DFT results

| crystal | symmetry | method | result | measured |
|---|---|---|---|---|
| LuCo3 | R-3m | PBE+D3 | Lu spin moment 0.15 μ_B; Co spin moment 1.50 μ_B | - |
| hcp lutetium | - | r2SCAN0 | Lu spin moment 0.38 μ_B | - |
| C15 Fe2Lu | Fd-3m, no. 227 | HSE06+D3 | Lu spin moment 0.55 μ_B; Fe spin moment 2.93 μ_B | ordered moment 1.69 μB (polycrystal, for Fe, 4.2 K, 57Fe spin-echo NMR) |